{"compound": "Br1 C1 Na1 Sr2", "space_group": "#99", "system": "-0.75% uniaxial strain parallel to [100]", "method": "PBE", "c-axis lattice parameter [Å]": 5.123, "density [g cm⁻³]": 3.138, "avg. NN distance r_NN [Å]": 2.729, "minimum distance from Br to its nearest neighbors [Å]": 3.218, "first-shell Br bond distance (max.) [Å]": 3.257, "average lateral strain [%]": 0.291}
{"compound": "NaP", "space_group": "P4/mmm", "method": "PBEsol", "DOS within ~0.2 eV of E_F [states/eV per atom]": 0.266, "mean Fermi velocity ⟨v_F⟩ [10⁵ m/s]": 10.92}
{"compound": "C2 Si1 V1", "space_group": "#160", "method": "PBEsol", "remark": "doubtful: it includes the strain energy of another functional's geometry", "ΔE_f [eV/atom]": 0.10}
{"compound": "MnS", "space_group": "R-3m", "method": "PET-OMat-S (machine-learned potential)", "atomic volume [Å^3/atom]": 15.4, "measured": "MnS (F-43m): volume 21.95 Å³/atom (diffraction)"}
{"compound": "GeSb2SeTe3", "system": "sheet, +0.5% uniaxial strain along a shortest lattice vector", "method": "HSE06", "remark": "doubtful: the k-points may have missed a band edge, or a crossing of bands", "ionisation energy [eV]": 5.15}
{"compound": "B2 Ge1 O6 Pb1", "space_group": "#148", "system": "biaxially strained by -3% in the (0001) plane", "method": "SevenNet-0 (machine-learned potential)", "strain energy per atom [meV atom⁻¹]": 14.26, "direction-averaged in-plane stress σ_ip (positive for tension) [GPa]": -6.607}
{"compound": "intermetallic TaTiRu3Co3", "space_group": "#99", "system": "biaxially strained by -3% in the (001) plane", "method": "r2SCAN", "DOS within ~0.2 eV of E_F [states/eV per atom]": 1.060, "strain energy per atom [meV atom⁻¹]": 25.81, "direction-averaged in-plane stress σ_ip (positive for tension) [GPa]": -11.02}
{"compound": "Al2 As3 In2 Sb1", "space_group": "#6", "method": "LDA", "atomic volume [Å^3/atom]": 26.4}
{"compound": "BaCaTi2O6 (barium calcium titanium oxide)", "space_group": "#121", "system": "biaxially strained by +1.2% in the (100) plane", "method": "HSE03", "calculated min. direct gap [eV]": 3.244}
{"compound": "HgPtP", "space_group": "P4/nmm", "system": "at 1.5 GPa", "method": "PBE", "DOS within ~0.2 eV of E_F [states/eV per atom]": 0.469}
{"compound": "hexagonal sodium phosphide", "space_group": "#194", "method": "LDA", "isotropic shear modulus μ (Hill approximation) [GPa]": 17.76, "E_VRH [GPa]": 44.39, "c11 [GPa]": 58.95, "c12 [GPa]": 23.33, "c13 [GPa]": 7.61}
{"compound": "Hf1 O8 Si2 Zr1", "space_group": "#47", "method": "optB88-vdW", "atomic volume [Å^3/atom]": 10.6}